First-principles data

Task: estimate the vdW-DF2 result for NaNbO3 [R3c] (+1.5% uniaxial strain along [0001], other dimensions held).
Answer: calculated smallest valence-to-conduction band gap at the same k-point 2.789 eV
Experimentally, unstrained NaNbO3 (Pbcm) has a smallest direct gap of 4.45 eV (295 K, spectroscopic ellipsometry).

Task: estimate the HSE06@PBE result for K2S2O4ClF [#6] (-1% uniaxial deformation along [100]).
Answer: calculated smallest valence-to-conduction band gap at the same k-point 2.740 eV

Q: What does PBE0 give for Bi2Te3 [#166]?
A: The calculated smallest valence-to-conduction band gap at the same k-point is 1.063 eV.
In experiments on it, the smallest direct gap is 0.18 eV.

Q: What does GW (G₀W₀@PBE) give for Ga2In2SSe3 [#156]?
A: The calculated smallest valence-to-conduction band gap at the same k-point is 1.309 eV.

Q: What does HSE06@PBE give for PbHfSr2O6 [#225]?
A: The calculated smallest valence-to-conduction band gap at the same k-point is 4.364 eV.

Q: What does DFT (PBEsol) give for ordered W0.5Mo0.5S2 [#187] (at p = 1.5 GPa)?
A: The calculated smallest valence-to-conduction band gap at the same k-point is 1.601 eV.
In the lab, W0.5Mo0.5S2 (alloy, P63/mmc) at ambient pressure shows a smallest direct gap of 1.92 eV (80 K, reflectance).

Task: estimate the GW (G₀W₀@PBE) result for tetragonal TiBaO3 (at p = 8 GPa).
Answer: calculated smallest valence-to-conduction band gap at the same k-point 3.343 eV
In the lab, TiBaO3 (P4mm) at ambient pressure shows a smallest direct gap of 3.05 eV (298 K, optical absorption).

Q: What does r2SCAN meta-GGA give for BaSrZr2O6 [Amm2] (+2.25% shear strain between [100] and [010])?
A: The calculated smallest valence-to-conduction band gap at the same k-point is 4.022 eV.

Q: What does r2SCAN+D3(BJ) give for Tl2Ga2SSe3 [P3m1] (at 1.5 GPa)?
A: The calculated smallest valence-to-conduction band gap at the same k-point is 0.247 eV.

Task: estimate the PBEsol+SOC result for ordered Sn0.5Ge0.5Se [#166] (+1% equibiaxial strain in (0001)) (remark: doubtful: the gap is so narrow that the bands may be crossed or inverted).
Answer: calculated smallest valence-to-conduction band gap at the same k-point 0.147 eV

Task: estimate the DFT-LDA result for TiSiO4 [P2] (+3% biaxial strain in the (100) plane, other dimensions held).
Answer: calculated smallest valence-to-conduction band gap at the same k-point 3.813 eV

Task: estimate the B3LYP result for AlB2P2As [P3m1].
Answer: calculated smallest valence-to-conduction band gap at the same k-point 2.804 eV

Q: What does HSEsol give for CuF2 [Pbca] (-1% uniaxial strain along [100])?
A: The calculated smallest valence-to-conduction band gap at the same k-point is 4.837 eV and the maximum site-projected spin moment is 0.806 Bohr magnetons.
When unstrained CuF2 (monoclinic distorted rutile, P21/c) is measured, the ordered moment is 0.75 μB (for Cu, neutron powder diffraction).

Task: estimate the HSE06@PBE result for BeMgO2 [#156] (+1% uniaxial deformation along [1-100]).
Answer: calculated smallest valence-to-conduction band gap at the same k-point 6.276 eV

Task: estimate the DFT (PBE) result for ordered Sn0.2Si0.8C [#119] ([100], [001] shear strain component = +1.8%).
Answer: calculated smallest valence-to-conduction band gap at the same k-point 1.228 eV

Q: What does DFT-LDA give for Sn4ZnMgO10 [#38] (-2% equibiaxial strain in (001))?
A: The calculated smallest valence-to-conduction band gap at the same k-point is 1.626 eV.